PET-OMat-S (machine-learned potential) gives Pb$_{4}$GeSe$_{3}$Te$_{2}$ [R-3m] a volume of 30.5 Å³/atom.
PET-OMat-S (machine-learned potential) gives W$_{2}$Mo$_{3}$N$_{5}$ [P-6m2] a volume of 10.3 Å³/atom.
HSE06+D3 gives Sr$_{2}$CaCl$_{6}$ [Immm] a volume of 27.1 Å³/atom.
r²SCAN gives Mg$_{2}$Hf$_{2}$Zr [I4/mmm] a volume of 22.3 Å³/atom.
PBEsol predicts that Nb$_{2}$FeNi$_{9}$ [P4/mmm] has a volume of 11.5 Å³/atom.
PBEsol predicts that Zr$_{2}$TaSb [P4/mmm] has a volume of 20.4 Å³/atom.
r²SCAN+D3(BJ) predicts that SrAl2SnO6 [P-3m1] has a volume of 11.9 Å³/atom.
LDA gives FeCo$_{2}$PtN [P4/mmm] (-1% equibiaxial strain in (001)) a volume of 10.3 Å³/atom.
HSE06+D3(BJ) gives C$_{5}$H$_{4}$N$_{2}$O$_{2}$ [P2$_{1}$/m] (at 4 GPa) a volume of 8.3 Å³/atom. When C5H4N2O2 (P21/m) at ambient pressure is measured, the volume is 10.17 Å³/atom (293 K, diffraction).
GFN1-xTB (tight binding) predicts that CGe$_{13}$Si$_{2}$ [P3m1] has a volume of 22.6 Å³/atom.
PET-OMat-S (machine-learned potential) gives SrAu$_{2}$P$_{2}$ [I4/mmm] a volume of 20.6 Å³/atom.
GAM gives In$_{7}$GaP$_{2}$As$_{6}$ [Pmm2] a volume of 29.0 Å³/atom.
PBEsol gives MnFe$_{2}$PtPd$_{2}$ [P2/m] (remark: not the ground state) a volume of 13.5 Å³/atom.
SevenNet-0 (machine-learned potential) gives Ni$_{7}$Co [R-3m] a volume of 10.9 Å³/atom.
PBEsol gives Sr3Ga3Ge2TaO14 [P321] a volume of 13.5 Å³/atom.
SevenNet-0 (machine-learned potential) gives MoPt3 [Pm-3m] (+1.5% biaxial strain in the (001) plane) a volume of 15.8 Å³/atom.
r²SCAN+rVV10+SOC gives ZrTaSe$_{2}$Te$_{2}$ [P-3m1] (at 1.5 GPa) a volume of 25.2 Å³/atom.
SevenNet-l3i5+D3(BJ) (machine-learned potential) predicts that C7H3F2Sb [P21/m] has a volume of 12.3 Å³/atom.
r²SCAN gives AgGe [P6/mmm] a volume of 20.5 Å³/atom.
PET-OMat-S (machine-learned potential) gives YSc$_{4}$Ir$_{5}$ [P4/mmm] (+2.4% equibiaxial strain in (001)) a volume of 17.8 Å³/atom.
EAM (force field) gives bcc Fe [Im-3m] (under uniaxial strain of -2.4% in the [111] direction) a volume of 11.5 Å³/atom. Measurements on unstrained Fe (Im-3m) find a volume of 11.64 Å³/atom (10 K, diffraction).
PBEsol predicts that ZnPb$_{4}$SeTe$_{4}$ [Imm2] has a volume of 40.3 Å³/atom.
rev-vdW-DF2 predicts that InSbSSe2 [P3m1] (+0.5% uniaxial strain along [11-20]) has a volume of 25.6 Å³/atom.
MACE-MPA-0 (machine-learned potential) predicts that CuIn2S4 [I-4] has a volume of 23.9 Å³/atom.
PBEsol gives Sb2S3 [R-3c] (remark: doubtful: it relaxed to a cell whose proportions differ from the given one's by over 8%) a volume of 26.0 Å³/atom. When Sb2S3 (Pnma) is measured, the volume is 24.41 Å³/atom (diffraction).
PBEsol predicts that Ba$_{2}$CaTaO$_{6}$ [C2/m] (-0.5% equibiaxial strain in (001)) has a volume of 15.0 Å³/atom.
SevenNet-l3i5 (machine-learned potential) gives L12 Ni$_{3}$Sn [Pm-3m] (-0.5% equibiaxial strain in (001)) a volume of 12.9 Å³/atom. Measurements on unstrained Ni3Sn (Pm-3m) find a volume of 13.03 Å³/atom (diffraction).
r²SCAN gives CoNi$_{7}$Si$_{2}$Ge$_{2}$ [Pm] (-1% equibiaxial strain in (010)) a volume of 11.0 Å³/atom.
LDA predicts that K$_{2}$ZrTaN$_{6}$ [Fm-3m] has a volume of 14.4 Å³/atom.
r²SCAN predicts that Sc2TiN3 [Cmmm] has a volume of 10.7 Å³/atom.
r²SCAN+rVV10 predicts that VSn$_{2}$PtS$_{8}$ [P2/m] (under uniaxial strain of -3.6% in the [100] direction) has a volume of 20.5 Å³/atom.
PET-MAD-S 1.6 (machine-learned potential) gives IrPd$_{2}$Ge$_{4}$ [P-1] (under uniaxial strain of -2% in the [001] direction) a volume of 16.9 Å³/atom.